[revPBE+D3] V2CAs MAX phase: unit cell dimension a = 3.043 Å, unit cell dimension c = 11.228 Å; vs expt.: a = 3.11, c = 11.3 Å (MAX phase)
[rev-vdW-DF2] Heusler Ni2VSn (Fm-3m): unit cell dimension a = 6.015 Å; vs expt.: a = 6.035 Å (diffraction)
[DFT-HSE06] K2CrO4 (Pnma): unit cell dimension a = 7.684 Å, unit cell dimension b = 5.981 Å, unit cell dimension c = 10.470 Å; vs expt.: a = 5.92 Å (oP28, on the paper's own axes)
[HSEsol] HoNiSb (F-43m): unit cell dimension a = 6.218 Å; vs expt.: a = 6.262 Å (MgAgAs type (half-Heusler))